Calculated properties

Within PBEsol, SnGe6Pb (P3m1) is found to have an average volume per atom of 26.1 Å³ per atom.
Within SevenNet-0 (machine-learned potential), ordered InTe0.5S0.5 (Ima2) (1 GPa) is found to have an average volume per atom of 29.6 Å³ per atom.
Measurements on unstrained BaZrO3 (Pm-3m) find a volume of 14.73 Å³/atom (diffraction). Within rigid-ion Morse (force field), cubic BZO ([111] axis strained uniaxially by -0.8%) is found to have an average volume per atom of 14.7 Å³ per atom.
Within CHGNet 0.3.0 (machine-learned potential), IrCoCu4Al6 (P2/m) is found to have an average volume per atom of 13.9 Å³ per atom.
Within PBEsol, InGaAsN (I212121) is found to have an average volume per atom of 18.4 Å³ per atom.
MgZn3O4 (Pm) (+0.75% biaxial strain in the (010) plane) was studied in PET-OMAD-S (machine-learned potential), where its average volume per atom equals 11.9 Å³ per atom.
Y2MnFePb2 (P-4m2) was studied in PBEsol, where its average volume per atom equals 22.5 Å³ per atom.
Within LDA, MgCrO2 (R-3m) (remark: not the ground state) is found to have an average volume per atom of 8.8 Å³ per atom.
Within SevenNet-0 (machine-learned potential), ordered Cu3Sn0.5Ge0.5 (Pmm2) ([001] axis strained uniaxially by +1%) is found to have an average volume per atom of 13.6 Å³ per atom.
Within PBE+SOC, ordered Sn0.75Si0.25 (P-4m2) ((100)-plane biaxial strain: -3%) is found to have an average volume per atom of 31.3 Å³ per atom.
K3NbO8 (I-42m) was studied in PBE, where its average volume per atom equals 16.0 Å³ per atom.
Sn3ZnO4 (R3m) was studied in LDA, where its average volume per atom equals 16.2 Å³ per atom.